{"formula": "Al₄BSb₃As₂", "sg": "Cm, no. 8", "xc": "DFT-PBEsol", "volume [Å3/atom]": 24.3}
{"formula": "pyrite-type osmium diselenide", "observed": "volume 17.52 Å³/atom (diffraction)", "xc": "PET-OMat-S (machine-learned potential)", "volume [Å3/atom]": 18.2}